{"compound": "CsRbLi2Te2", "space_group": "P4mm, No. 99", "method": "GGA-PBEsol", "cell volume per atom [Å3/atom]": 32.8}
{"compound": "YScO3", "space_group": "Imma", "method": "LDA", "cell volume per atom [Å3/atom]": 12.0}
{"compound": "Hf2ZrTi3N6", "space_group": "C2/m, No. 12", "method": "HISS", "cell volume per atom [Å3/atom]": 10.5}
{"compound": "TaS2", "space_group": "R-3m", "method": "vdW-DF", "cell volume per atom [Å3/atom]": 21.6, "experiment": "TaS2 (Fmm2): volume = 35.06 Å³/atom (diffraction)"}
{"compound": "CrGe", "space_group": "P213, No. 198", "method": "HISS", "remark": "doubtful", "cell volume per atom [Å3/atom]": 16.8}
{"compound": "MgFePt2", "space_group": "P4/mmm, No. 123", "system": "(001) biaxial strain, ε = -0.5%", "method": "GGA-PBEsol", "cell volume per atom [Å3/atom]": 14.3}
{"compound": "Hf2TiN", "space_group": "Immm, No. 71", "method": "PET-OMat-S (machine-learned potential)", "cell volume per atom [Å3/atom]": 16.3}
{"compound": "15R-SiC", "system": "(11-20) biaxial strain, ε = +0.8%", "method": "MACE-MPA-0 (machine-learned potential)", "cell volume per atom [Å3/atom]": 10.7, "experiment": "unstrained SiC (P3m1): volume = 10.35 Å³/atom (diffraction)"}
{"compound": "rock-salt MgO", "system": "uniaxially strained by +2.25% along [111]", "method": "r²SCAN", "cell volume per atom [Å3/atom]": 9.4, "experiment": "unstrained MgO (Fm-3m): volume = 9.31 Å³/atom (296 K, diffraction)"}
{"compound": "TiV3C2N2", "space_group": "I4/mmm, No. 139", "method": "PET-MAD-S 1.6 (machine-learned potential)", "cell volume per atom [Å3/atom]": 9.0}
{"compound": "GeSi8C", "space_group": "R3m, No. 160", "system": "pressure: 16 GPa", "method": "MACE-MPA-0 (machine-learned potential)", "cell volume per atom [Å3/atom]": 16.4}
{"compound": "LiBaScAs2", "space_group": "I-4m2, No. 119", "method": "r²SCAN0", "cell volume per atom [Å3/atom]": 25.2}